First-principles data

Calculations on tetragonal HfO8Ti2Zr (space group I-4, no. 82) with MACE-MPA-0+D3(BJ) (machine-learned potential) yield a cell volume per atom of 11 Å³ per atom.
Calculations on monoclinic indium monoselenide with PBE+D3(BJ) yield a cell volume per atom of 26 Å³ per atom.
Calculations on monoclinic Cu2InO16ScW4 (space group C2, no. 5) with GGA-PBEsol yield a cell volume per atom of 11 Å³ per atom.
When TlInTe2 (I4/mcm) is measured, the volume is 32.38 Å³/atom (diffraction). With GGA-PBEsol, we obtain for tetragonal thallium indium ditelluride a cell volume per atom of 31 Å³ per atom.
Calculations on rhombohedral Al5As3P2 (space group R3m, no. 160) with GGA-PBEsol yield a cell volume per atom of 22 Å³ per atom.
Calculations on orthorhombic Ge2MgO4Zn (space group Cmmm, no. 65) with GGA-PBE yield a cell volume per atom of 12 Å³ per atom.
Calculations on monoclinic AlAs6Ga3In2 (space group C2, no. 5) with PET-MAD-S 1.6 (machine-learned potential) yield a cell volume per atom of 25 Å³ per atom.
With GGA-PBEsol, we obtain for cubic BaO6ScSrTa (space group F-43m, no. 216) a cell volume per atom of 14 Å³ per atom.
Experimentally, MgF2 (P42/mnm) has a volume of 10.88 Å³/atom (diffraction). Calculations on fluorite-type MgF2 (space group Fm-3m) with GGA-PBEsol yield a cell volume per atom of 10 Å³ per atom.
With PET-MAD-S 1.6 (machine-learned potential), we obtain for TiMo3Ge8 (space group Pm) a cell volume per atom of 16 Å³ per atom.
With MACE-MPA-0+D3(BJ) (machine-learned potential), we obtain for monoclinic MoS4W (space group C2/m, no. 12) a cell volume per atom of 18 Å³ per atom.
Calculations on Zn4Te3Se (space group P-43m) with PBE+U yield a cell volume per atom of 28 Å³ per atom.